Calculated properties

NiCu2 (I4/mmm), +1.6% biaxial strain in the (001) plane by PBE => lowest zone-centre optic mode frequency (negative when imaginary) 160.2 cm⁻¹
SnGe₄Pb (P2₁) by PBE => D(E) averaged from about 0.4 eV below to about 0.4 eV above EF 0.103 states/eV per atom
D03 Mn₃Si by r2SCAN (remark: doubtful: it includes the strain energy of another functional's geometry) => formation energy -0.12 eV/atom; vs measured: formation enthalpy -103 kJ/mol (298 K)
InTe (C2/m) by PBE+D3(BJ) => G_Hill 16.62 GPa, modulus of elasticity (Hill average) 42.19 GPa, relative energy E_rel (reference: R3m structure) -2.20 meV per atom, isotropic Poisson ratio (VRH) 0.269
SiGe (Pmm2) by PBE0@PBE => computed direct band gap 1.807 eV
Ta₂O₅ (Pbam), under +3.38% shear between [010] and [100] by HSE06@PBE => computed bandgap 4.80 eV; vs measured: unstrained Ta2O5 (phase not stated): band gap 4.0 eV (approximate)
VBiSe₄ (P2₁/m), P21 starting geometry by PET-OMat-S (machine-learned potential) => G_Hill 3.32 GPa, modulus of elasticity (Hill average) 8.26 GPa, relative energy E_rel (reference: Cmcm structure) -32.72 meV per atom, isotropic Poisson ratio (VRH) 0.246, longitudinal wave velocity of the polycrystalline aggregate 1.522 km s⁻¹, S-wave velocity of the polycrystalline material 0.883 km s⁻¹
zinc-blende NiO (F-43m) by rigid-ion Morse (force field) => volume per atom 11.9 Å³ per atom; vs measured: NiO (Fm-3m): volume 9.08 Å³/atom (diffraction)